Simulation summary

crystal & symmetry & case & method & remark & calculated band gap [eV] & experimental value \\
\hline
Ga8P7As & F-43m & +2.25% biaxial strain in the (111) plane, other dimensions held & HSE06@PBE & - & 1.7 & - \\
AuCu3Sn4 & P2/m & - & RPBE & - & 0.0 & - \\
α-Ga$_{4}$GeO$_{8}$ & - & shear strain of +2.25% between the [010] and [001] directions & DFT (LDA) & - & 2.1 & - \\
trigonal Ga$_{2}$AlB$_{3}$N$_{6}$ & P3m1 & - & r2SCAN+D4 & - & 0.0 & - \\
cubic LuNiP & F$\bar{4}$3m & - & PBE0 & - & 1.6 & - \\
Cd2HgSTe2 & Imm2 & +0.8% uniaxial strain along [001] & DFT (PBEsol) & doubtful: the gap is so narrow that the bands may be crossed or inverted & 0.0 & - \\
trigonal ordered HfS$_{1.5}$Se$_{0.5}$ & P3m1 & shear strain of +3.38% between the [0001] and [11$\bar{2}$0] directions & PBE+D3(BJ) & - & 0.5 & - \\
triclinic Li$_{2}$ZnTiH$_{8}$ & P$\bar{1}$ & at 5 GPa & PBE0 & - & 1.9 & - \\
monoclinic ordered In$_{0.5}$Ga$_{0.5}$N & Cm & uniaxial strain ε = -0.8% along [100] & PBE0@PBE & - & 1.9 & In0.5Ga0.5N (alloy, wurtzite, P63mc): band gap = 1.75 eV (film, 295 K, optical absorption) \\
GeSb$_{2}$STe$_{3}$ & - & two-dimensional structure, uniaxially strained by -0.8% along a shortest lattice vector & hybrid DFT (HSE06) & - & 0.5 & - \\
hexagonal SnO$_{2}$ & P6$_{2}$22 & fixed TiO$_{2}$ cell & DFT (PBEsol) & - & 2.2 & unstrained SnO2 (P42/mnm): band gap = 3.62 eV (300 K) \\
cubic SiIn & Pm$\bar{3}$m & - & DFT (r2SCAN) & - & 0.0 & - \\
monoclinic CrPS$_{4}$ & C2/m & - & hybrid DFT (HSE06) & - & 2.0 & optical gap = 1.4 eV (optical absorption edge) \\
tetragonal ordered Sn$_{0.5}$Ge$_{1.5}$Pb & I$\bar{4}$m2 & (001) biaxial strain, ε = +1.5% & r2SCAN+D3(BJ) & - & 0.0 & - \\
zinc-blende AlN & - & - & PBE+D3(BJ) & - & 3.3 & band gap = 5.4 eV (zincblende, 298 K) \\
HfSiC2 & P3m1 & - & hybrid DFT (HSE06) & - & 1.9 & - \\
YSc2InN4 & R-3m & -3.6% uniaxial strain along [0001] & hybrid DFT (HSE06) & - & 1.7 & - \\
tetragonal BiO$_{2}$ & P4$_{2}$/mnm & at 4 GPa & DFT (r2SCAN) & - & 0.0 & BiO2 (monoclinic, C2/c) at ambient pressure: optical gap = 2.0 eV (powder, UV-Vis diffuse reflectance) \\
monoclinic PtPdGeSi & Pm & uniaxial strain ε = -2% along [100] & DFT (LDA) & - & 0.0 & - \\
tetragonal TiHfCN & P4/mmm & uniaxially strained by +1.6% along [001], zero transverse strain & DFT (LDA) & - & 0.0 & - \\
Bi2ScAlO6 & P4/mmm & - & WC & - & 0.8 & - \\
rhombohedral ordered ZnS$_{0.5}$Te$_{0.5}$ & R3m & (0001) biaxial strain, ε = -0.8% & HSE06@PBE & - & 1.1 & unstrained ZnS0.5Te0.5 (alloy): band gap = 2.36 eV \\
Cd3ZnSe4 & P3m1 & +4.5% shear strain between [11-20] and [1-100] & WC & - & 0.6 & - \\
InVCSn & P3m1 & at 1 GPa & DFT (r2SCAN) & - & 0.0 & - \\